Calculated properties

When tellurobismuthite (bismuth telluride) is calculated with r²SCAN, the G (polycrystalline average) is 11.5 GPa, the aggregate Young's modulus is 28.3 GPa, the isotropic transverse contraction ratio is 0.232, the single-crystal elastic constant C11 is 60.1 GPa, the single-crystal elastic constant C12 is 16.5 GPa and the single-crystal elastic constant C13 is 8.2 GPa. In experiments on it, the shear modulus is 18 GPa (polycrystal, 300 K, resonant ultrasound), the Young's modulus is 47 GPa (polycrystal, 300 K, resonant ultrasound), the C11 is 68.47 GPa (single crystal, 300 K, sound velocity), the C12 is 21.8 GPa (280 K, ultrasound) and the C13 is 27.04 GPa (single crystal, 300 K, sound velocity).
When cubic cobalt diselenide is calculated with optB88-vdW, the cell length a is 5.858 Å. As measured, it has a = 5.85 Å (C2 (pyrite type)).
We ran revPBE on rhombohedral Rh$_2$O$_3$ (rhodium(III) oxide) (R-3c) and found that its volume per atom is 11 A^3/atom.
We ran vdW-DF3-opt2 on monoclinic KEuPSe$_4$ (P2$_1$/m) and found that its formation energy per atom is -1.0 eV per atom.
When KSi2P3 (C2/c) is calculated with r2SCAN+rVV10, the theoretical lowest direct bandgap is 1.29 eV.
When Heusler Ru$_2$VSi is calculated with OFR2 (remark: in its own antiferromagnetic order), the magnetic moment per atom is 0.0 μB/atom.
We ran r2SCAN0 on HfB2O5 (P21/c) and found that its cell length a is 4.365 Å, its b lattice parameter is 6.869 Å, its lattice constant c is 8.923 Å and its ∠(a, c) is 90.73 °. In the lab, HfB2O5 (P21/c) shows a = 4.384, b = 6.905, c = 8.973 Å (X-ray diffraction, on the paper's own axes).
We ran MACE-MPA-0 (a learned potential that was trained on PBE), at its own relaxed structure and not DFT's on Heusler Ni2TiGa (Fm-3m) and found that its formation energy per atom is -0.5 eV per atom. As measured, it has a formation enthalpy of -170 kJ/mol (298 K, direct reaction calorimetry).
We ran G0W0 from r2SCAN on orthorhombic K$_2$CuNbS$_4$ (Fddd) (structure from r2SCAN with the rVV10 vdW correction) and found that its theoretical band gap is 3.2 eV.
When LaPdBi (F-43m) is calculated with rVV10, the single-crystal elastic constant C33 is 118 GPa, the single-crystal elastic constant C44 is 26.4 GPa and the single-crystal elastic constant C66 is 26.4 GPa.
We ran HSE06 on low-temperature germanium disulfide (Fdd2) (remark: it relaxed far from the starting structure) and found that its theoretical band gap is 3.5 eV. Experiment gives GeS2 (phase not stated) a band gap of 3.4 eV.
We ran TASK on CsYCdSe3 (Cmcm) (on the r2SCAN+rVV10 structure) and found that its theoretical band gap is 3.6 eV. When it is measured, the optical gap is 2.54 eV (for light along the 11.1 Å axis, at an unstated temperature, by optical absorption, on a single crystal).
We ran LDA on wurtzite indium nitride (P6$_3$mc) and found that its cell length a is 3.503 Å and its lattice constant c is 5.663 Å. Experiment gives it a = 3.544, c = 5.718 Å (wurtzite).
We ran r2SCAN0 on alpha-alumina and found that its low-frequency dielectric constant is 10. In the lab, Al2O3 (R-3c) shows a static permittivity of 9.8 (α, corundum).
When orthorhombic La$_2$S$_3$ (lanthanum sulfide) (Pnma) is calculated with LDA, the longitudinal wave velocity v$_l$ is 5.08 km s⁻¹, the S-wave velocity V$_S$ is 2.76 km s⁻¹ and the Θ$_D$ is 319 K. As measured, it has a Debye temperature of 317 K (α).
When monoclinic Mg$_7$Si$_4$O$_{14}$(OH)$_2$ (C2) is calculated with revPBE, the cell length a is 10.436 Å, the b lattice parameter is 11.827 Å, the lattice constant c is 5.767 Å and the ∠(a, c) is 126.40 °.
We ran r²SCAN on tetragonal perovskite barium titanate and found that its cell length a is 3.983 Å and its lattice constant c is 4.135 Å. When BaTiO3 (P4mm) is measured, a = 3.999, c = 4.039 Å (tetragonal perovskite, powder XRD).
When dolomite (calcium magnesium carbonate) is calculated with r²SCAN, the single-crystal elastic constant C33 is 116 GPa, the single-crystal elastic constant C44 is 42.3 GPa and the single-crystal elastic constant C66 is 70.3 GPa. Experiment gives it a C33 of 113 GPa (dolomite, 298 K) and a C44 of 39.1 GPa (Brillouin scattering).
When monoclinic CsLaP$_4$O$_{12}$ (P2$_1$) is calculated with GGA-PBE, the formation energy per atom is -2.5 eV per atom.
We ran LDA on orthorhombic AgVO$_2$(IO$_3$)$_2$ (Pccn) and found that its cell length a is 10.288 Å, its b lattice parameter is 17.156 Å and its lattice constant c is 13.789 Å.
We ran BLYP on berthierite (FeSb2S4) (Pnma) (remark: it relaxed far from the starting structure) and found that its volume per atom is 40 A^3/atom. As measured, FeSb2S4 (Pnma) has a volume of 21.65 Å³/atom (diffraction).
When braunite Mn$_7$SiO$_{12}$ is calculated with revPBE+D3 (remark: D3 may have made this false), the formation energy per atom is -1.9 eV per atom. When it is measured, the formation enthalpy is -4261 kJ/mol, or -2.208 eV/atom (braunite, powder, 298.15 K, phase equilibrium with third-law analysis).
We ran r2SCAN+D4 on defect chalcopyrite HgGa2Se4 (I-4) and found that its cell length a is 5.770 Å and its lattice constant c is 10.792 Å. When it is measured, a = 5.715, c = 10.78 Å (defect chalcopyrite, 298 K).
We ran PBE+D3 on Fe3C-type Pd$_3$Si and found that its cell length a is 5.739 Å, its b lattice parameter is 7.553 Å and its lattice constant c is 5.263 Å. When it is measured, a = 5.735, b = 7.555, c = 5.26 Å (diffraction, on the paper's own axes).